Simulation summary

formula; space group; case; theory; remark; result; experiment
LiAuCu intermetallic; Imma; aluminum-on-lithium substitution, 25% Al doping; PW91; -; DOS near E_F (about ±0.4 eV) 0.328 states/eV per atom; -
VS2 (vanadium disulfide); P-3m1; 2D sheet, 4 ML; DFT (LDA); -; E_vac − E_F 5.7 eV; -
Ba2OS; P3m1; -; revTPSS; -; calculated bandgap energy 2.5 eV; -
indium aluminum gallium phosphide In2AlGaP4; Cm; (010) surface plane, 10.1 Å thick film; r2SCAN+D4; -; electron affinity (EA) 4.2 eV; -
silver aluminum indium chloride Ag2AlInCl8; P-1; -; DFT (LDA); doubtful: it includes the strain energy of another functional's geometry; formation energy referenced to the C2/m phases of AgAlCl4 and AgInCl4 1.572 meV/atom; -
ordered Sn0.5Ge0.5O2 (100); Cmmm; 12.9 Å thick film; DFT (LDA); -; IP 8.2 eV; -
SnGe2SiO8; C2/m; -; DFT (LDA); -; "a-axis lattice constant 8.699 angstrom; b-axis length 5.823 angstrom; lattice parameter c 4.439 angstrom"; -
HfZrO4; P21; -; DFT (PBE); -; atomic volume 12 Å^3/atom; -
VPtNi intermetallic; Imm2; (010) surface plane, 9.1 Å thick film; DFT (PBE); -; "average distance from each atom to its closest neighbor 2.528 angstrom; geometric slab thickness excluding atomic radii 7.359 angstrom; minimum distance between any two atoms 2.475 angstrom"; -
Al5P3As2; R3m; (11-20) surface, 5.9 Å film; HSEsol; doubtful: the step to a band edge, which was taken from another method's bands, may not hold here; calculated bandgap energy 0.9 eV; -
fluorite-type CoSi2; Fm-3m; -; DFT (PBEsol); -; "a-axis lattice constant 5.327 angstrom; crystallographic density D_x 5.058 g/cm³; average distance from each atom to its closest neighbor 2.307 angstrom; minimum distance between any two atoms 2.307 angstrom"; a = 5.365 Å (fluorite, 298 K), density 5 g/cm³ (cubic)
Li2Mg intermetallic; Cmcm; cadmium-on-magnesium substitution, substitution level 1/12; DFT (PBE); -; ΔE_sub -0.6 eV; -
AuGaAl intermetallic; R-3m; -; PET-MAD-S 1.6 (machine-learned potential); -; "shear modulus (VRH average) 27.16 GPa; Young's modulus (Voigt–Reuss–Hill average) 74.47 GPa; elastic stiffness constant C11 140.8 GPa; elastic stiffness constant C12 78.64 GPa; elastic stiffness constant C13 69.44 GPa; elastic stiffness constant C33 147.6 GPa"; -
CrB2 (chromium diboride); -; slab model of the (11-20) surface, around 7 Å in thickness; DFT (PBEsol); -; "a-axis lattice constant 2.932 angstrom; b-axis length 5.120 angstrom; average distance from each atom to its closest neighbor 1.865 angstrom; vertical distance between the top and bottom atoms 6.069 angstrom"; -
4H-zinc sulfide (10-10); -; 10.0 Å thick film; DFT (PBE); -; electron affinity (EA) 4.0 eV; ZnS (zincblende, F-43m): electron affinity 3.9 eV
ordered Si0.5Ge0.5; P3m1; boron-on-silicon substitution (site 3 of 6), substitution level 1/18; DFT (LDA); -; "a-axis lattice constant 3.868 angstrom; lattice parameter c 18.90 angstrom; average distance from the dopant site to its 4 nearest neighbors 2.075 angstrom; ΔV/V (per-atom volumes) -2.529 %"; -
rutile cobalt(II) fluoride (100); -; 9.2 Å thick film; PBE+U; -; largest single-site spin moment (m_max) 2.785 Bohr magnetons; -
Sn2CGe; P3m1; antimony-on-germanium substitution, substitution level 1/9; DFT (PBEsol); -; DOS near E_F (about ±0.4 eV) 0.250 states/eV per atom; -
zinc silicate-II; -; neutral zinc vacancy defect, 28-atom simulation cell, with respect to the elemental phases; MACE-MPA-0+D3(BJ) (machine-learned potential); -; formation energy E_f 5.9 eV; -
Cd2HgZnS2Se2; Aem2; -; PET-OMAD-S (machine-learned potential); -; atomic volume 25 Å^3/atom; -
vacancy-ordered double perovskite Cs2SnCl6; Fm-3m; (111) surface, 6.2 Å film; HSE06@PBE; -; calculated bandgap energy 4.2 eV; bulk Cs2SnCl6 (cubic vacancy-ordered perovskite, Fm-3m): optical gap 4.4 eV (powder, optical absorption)
PdNi intermetallic; P-6m2; -; EAM (force field); -; atomic volume 13 Å^3/atom; -
In2GaP3; P3m1; neutral P interstitial, 24-atom cell; DFT (PBEsol); doubtful; "net magnetic moment of the simulation cell (spin only) 0.111 Bohr magnetons; largest single-site spin moment (m_max) 0.017 Bohr magnetons"; -
WMoS2Se2; Pm; -; r2SCAN+D3(BJ); -; "calculated largest energy gap near the Fermi level 0.877 eV; calculated occupied-unoccupied gap 0.877 eV"; WMoS2Se2 (alloy, P63/mmc): optical gap 1.74 eV (nanostructure, UV-Vis absorbance)
Ag6SbAsO8; P23; -; DFT (LDA); -; ΔE_f -0.6 eV atom⁻¹; -
AgCuIn4 intermetallic; -; slab model of the (100) surface, thickness ≈ 10 Å, Al substituted for the outermost In; WC; -; E_vac − E_F 4.2 eV; -
tetragonal strontium carbide; -; lanthanum-on-strontium substitution, substitution level 1/8; r2SCAN+rVV10; doubtful: the moment doesn't fit the electron count, so bands are partly filled on this k-mesh; "net magnetic moment of the simulation cell (spin only) 0.554 Bohr magnetons; largest single-site spin moment (m_max) 0.033 Bohr magnetons"; -
Bi2GaAlSb4; I-42m; -; DFT (LDA); -; ΔE_f 0.2 eV atom⁻¹; -
NbMoS2Se2; P-6m2; neutral molybdenum vacancy defect, 24-atom simulation cell, with respect to the elemental phases; SevenNet-l3i5 (machine-learned potential); doubtful: it includes the strain energy of another functional's geometry; formation energy E_f 3.5 eV; -
Mg8S6TeSe; Pm; -; DFT (PBEsol); -; calculated bandgap energy 2.0 eV; -
anhydrite (CaSO4); Cmcm; (100) surface, 10.5 Å film; DFT (r2SCAN); -; IP 7.8 eV; -
platinum palladium silicide PtPdSi; C2/m; (100) surface plane, 9.8 Å thick film; DFT (r2SCAN); -; calculated bandgap energy 0.0 eV; -